First-principles data

LDA run on Cd3ZnTe2Se2 [Cmm2], -0.75% uniaxial strain along [010] finished: hole effective mass (harmonic mean over directions) = 0.133 m0, strain-induced change in total energy = 0.300 meV atom⁻¹, σ_uniaxial (tensile > 0) = -0.394 GPa
HSE06@PBE run on monoclinic GeSe₂O₆ [P2₁/c] finished: calculated minimum direct band gap = 5.746 eV; vs expt.: band gap = 5.27 eV (powder, optical diffuse reflectance)
r²SCAN+SOC run on orthorhombic WZrTi₂Si₈ [Amm2] (remark: doubtful: it includes the strain energy of another functional's geometry) finished: formation enthalpy = -0.39 eV atom⁻¹
PBE run on monoclinic MgTiO₃ [C2/m], +1% biaxial strain in the (001) plane finished: volume = 11.5 A^3/atom; vs expt.: unstrained MgTiO3 (R-3): volume = 10.25 Å³/atom (diffraction)
LDA run on orthorhombic InGaAlP₃ [Imm2] finished: hole effective mass (harmonic mean over directions) = 0.225 m0
PBE+D3 run on hexagonal ZnTe [P6₂22] finished: volume = 26.1 A^3/atom; vs expt.: ZnTe (F-43m): volume = 28.08 Å³/atom (diffraction)
PET-MAD-S 1.6 (machine-learned potential) run on monoclinic AuAlSb₄O₁₂ [P2/m], +1.6% biaxial strain in the (010) plane finished: volume = 12.3 A^3/atom
r2SCAN run on NiIn2 [Fm-3m] finished: density of states within about 0.2 eV of the Fermi energy = 0.427 states/eV per atom, average v_F = 10.09 10⁵ m/s
LDA run on In2AlPAs2 [Cm], +1.6% uniaxial strain along [010], other dimensions held finished: hole effective mass (harmonic mean over directions) = 0.115 m0, strain-induced change in total energy = 2.101 meV atom⁻¹, σ_uniaxial (tensile > 0) = 1.906 GPa
PBEsol run on trigonal ordered Mg₀.₅Zn₀.₅Se [P3m1] finished: formation enthalpy = -0.92 eV atom⁻¹
PBEsol run on monoclinic La₃Ga₂Al₂Cl [Cm], -0.8% uniaxial strain along [010] finished: cell length a = 11.32 Å, b lattice parameter = 11.45 Å, c-axis lattice parameter = 8.086 Å, density = 5.715 g cm⁻³, average nearest-neighbor distance ⟨d_NN⟩ = 2.770 Å, shortest bond length from Cl to its first coordination sphere = 2.830 Å
PET-OMat-S (machine-learned potential) run on tetragonal MnFe₂PdNi₈ [P4mm], +0.75% uniaxial strain along [001] finished: strain-induced change in total energy = 0.270 meV atom⁻¹, σ_uniaxial (tensile > 0) = 1.031 GPa
PBE run on trigonal TiAl₂NbCo₈ [P3m1] finished: net spin moment = 0.40 Bohr magnetons per atom
LDA run on trigonal VSnS₄ [P3̄m1] finished: volume = 18.8 A^3/atom
PBE run on Rb2NiBi2 [Cmcm] finished: net spin moment = 0.01 Bohr magnetons per atom
EAM (force field) run on Fe3PtNi8 [Pmmm], +1.5% biaxial strain in the (100) plane finished: strain-induced change in total energy = 2.040 meV atom⁻¹, mean in-plane stress (negative in compression) = 1.832 GPa